With PBE+D3(BJ), we obtain for Li4Ga4S3Se5 in #156 a volume of 20.5 Å^3/atom.
Calculations on Hf3ZrC4 in #221 with MACE-MPA-0 (machine-learned potential) yield a volume of 12.7 Å^3/atom.
Calculations on AgNiCu2 in #166 with EAM (force field) yield a volume of 13.4 Å^3/atom.
With MACE-MPA-0+D3(BJ) (machine-learned potential), we obtain for half-Heusler yttrium platinum bismuthide (under uniaxial strain of +0.8% in the [001] direction) a volume of 24.6 Å^3/atom.
Calculations on ScBSe3 in #119 ((001) in-plane biaxial strain of -1.5%) with GGA-PBE yield a volume of 20.1 Å^3/atom.
With GGA-PBE, we obtain for RuNiGeSi in #4 (under uniaxial strain of -1% in the [010] direction) a volume of 13.1 Å^3/atom.
With r²SCAN, we obtain for TiWRuPt in #99 a volume of 15.3 Å^3/atom.
With GGA-PBE, we obtain for Sc2InGaO6 in #146 (R3 ordering, 100% unlike pairs) a volume of 11.8 Å^3/atom.
With PET-MAD-S 1.6 (machine-learned potential), we obtain for HfNb2WN4 in #25 ((001) in-plane biaxial strain of +1%) a volume of 10.8 Å^3/atom.
With DFT-LDA, we obtain for Al2Bi2Te3 in #166 a volume of 28.2 Å^3/atom.
Calculations on Co in Fm-3m with EAM (force field) yield a volume of 11.2 Å^3/atom. In experiments on Co (Fm-3m), the volume is 11.17 Å³/atom (diffraction).
With GGA-PBEsol, we obtain for TaSbSe5 in #107 a volume of 44.7 Å^3/atom.
Calculations on Cu2CdSnO4 in #164 ((11-20) in-plane biaxial strain of -0.8%) with MACE-MPA-0 (machine-learned potential) yield a volume of 14.9 Å^3/atom.
With GGA-PBE, we obtain for Hg3ZnSeTe3 in #160 a volume of 33.4 Å^3/atom.
Calculations on W2Co2CuAl3 in #47 with PET-OMat-S (machine-learned potential) (remark: doubtful: it relaxed to a cell whose proportions differ from the given one's by over 8%) yield a volume of 13.5 Å^3/atom.
Calculations on alpha-quartz silica ((0001) in-plane biaxial strain of -2%) with MS2 yield a volume of 12.3 Å^3/atom. When unstrained SiO2 (P3121) is measured, the volume is 12.58 Å³/atom (diffraction).
With GGA-PBEsol, we obtain for Pb2SbNbO6 in #38 a volume of 15.5 Å^3/atom.
With GGA-PBEsol, we obtain for Li3TaO4 (lithium orthotantalate) in #31 (under uniaxial strain of -0.5% in the [001] direction) a volume of 11.1 Å^3/atom. As measured, unstrained Li3TaO4 (C2/c) has a volume of 9.43 Å³/atom (293 K, diffraction).
With PET-MAD-S 1.6 (machine-learned potential), we obtain for In2NAs in #160 ((11-20) in-plane biaxial strain of -3%) a volume of 20.7 Å^3/atom.
Calculations on Ca2HfSnO6 in #38 with BLYP yield a volume of 14.6 Å^3/atom.
With AM05, we obtain for CaZn2Ga2 in #129 a volume of 18.5 Å^3/atom.
With r²SCAN, we obtain for AgNO3 in R-3c a volume of 13.0 Å^3/atom. When AgNO3 (Pbca) is measured, the volume is 12.97 Å³/atom (diffraction).
Calculations on body-centered cubic silver with MACE-MPA-0 (machine-learned potential) yield a volume of 18.3 Å^3/atom. As measured, Ag (Fm-3m) has a volume of 16.87 Å³/atom (diffraction).
Calculations on R-niobium pentoxide (under uniaxial strain of +0.5% in the [010] direction) with GGA-PBE yield a volume of 14.4 Å^3/atom. As measured, unstrained Nb2O5 (C2/m) has a volume of 14.64 Å³/atom (diffraction).
With DFT-LDA, we obtain for PtGeNi2Si4 in #10 a volume of 14.1 Å^3/atom.
With r²SCAN, we obtain for HfSiO4 in P-6m2 a volume of 22.9 Å^3/atom. Experiment gives HfSiO4 (I41/amd) a volume of 10.73 Å³/atom (diffraction).
Calculations on W6AlSiC4 in #187 with MACE-MPA-0 (machine-learned potential) yield a volume of 12.0 Å^3/atom.
Calculations on GaS (gallium(II) sulfide) in #187 with PBE+D3 yield a volume of 21.6 Å^3/atom. Experiment gives GaS (P63/mmc) a volume of 21.57 Å³/atom (diffraction).
With r²SCAN, we obtain for 3R-copper indium oxide a volume of 13.7 Å^3/atom. In experiments on it, the volume is 13.60 Å³/atom (diffraction).
With GGA-PBE, we obtain for Sr2NbTiO6 in #123 a volume of 12.9 Å^3/atom.
Calculations on CoZn3Fe8O16 in #115 with PBE+U yield a volume of 11.1 Å^3/atom.
With MACE-MPA-0 (machine-learned potential), we obtain for SnGeBi4Te8 in #12 a volume of 32.9 Å^3/atom.